Task: estimate the RPBE result for rhombohedral CsGeBr3 (R3m) (remark: it relaxed far from the starting structure).
Answer: calculated bandgap energy 2.8 eV

Task: estimate the r2SCANh result for CdCl2-type nickel diiodide.
Answer: average volume per atom 31 Å³ per atom

Task: estimate the DFT-HSE06 result for stibnite antimony(III) sulfide.
Answer: ΔEf -0.2 eV atom⁻¹
In experiments on it, the formation enthalpy is -151.4 kJ/mol (stibnite, 298.15 K).

Q: What does OFR2 give for L12 TmPt3?
A: The average volume per atom is 16 Å³ per atom.
Measurements on TmPt3 (Pm-3m) find a volume of 16.48 Å³/atom (diffraction).

Task: estimate the HSE06+D3 result for copper(I) chromite (R-3m, rhombohedral).
Answer: calculated Eg^dir 3.57 eV
As measured, CuCrO2 (R-3m) has a smallest direct gap of 3.24 eV (powder, 295 K, diffuse reflectance).

Q: What does PBE0 give for Heusler Ni2MnIn?
A: The ΔEf is -0.3 eV atom⁻¹.
Experimentally, it has a formation enthalpy of -98 kJ/mol (give or take 0.021, by direct reaction calorimetry).

Q: What does r2SCAN+rVV10 give for spinel CdFe2O4 (Fd-3m)?
A: The local spin moment on Fe is 3.90 Bohr magnetons.

Q: What does revTPSS give for NaClO3 (P213)?
A: The ΔEf is -0.6 eV atom⁻¹.
When NaClO3 (P213) is measured, the formation enthalpy is -365.8 kJ/mol (cubic).

Q: What does QSGW give for B20 osmium monosilicide (at the r2SCAN geometry)?
A: The calculated bandgap energy is 0.8 eV.
In the lab, it shows a band gap of 0.34 eV (cubic FeSi type, 300 K).

Q: What does DFT-HSE06 give for L21 Ru2VGe (remark: in its own antiferromagnetic order)?
A: The net magnetic moment μ is 0.0 μB per atom.

Task: estimate the rev-vdW-DF2 result for marcasite-type osmium diphosphide.
Answer: a-axis lattice constant 5.124 Å, lattice constant b 5.927 Å and unit-cell edge length c 2.939 Å
Measurements on it find a = 5.101, b = 5.902, c = 2.918 Å (on the paper's own axes).

Q: What does HSE06+D3 give for zinc blende beryllium selenide (F-43m, cubic)?
A: The ΔEf is -0.9 eV atom⁻¹.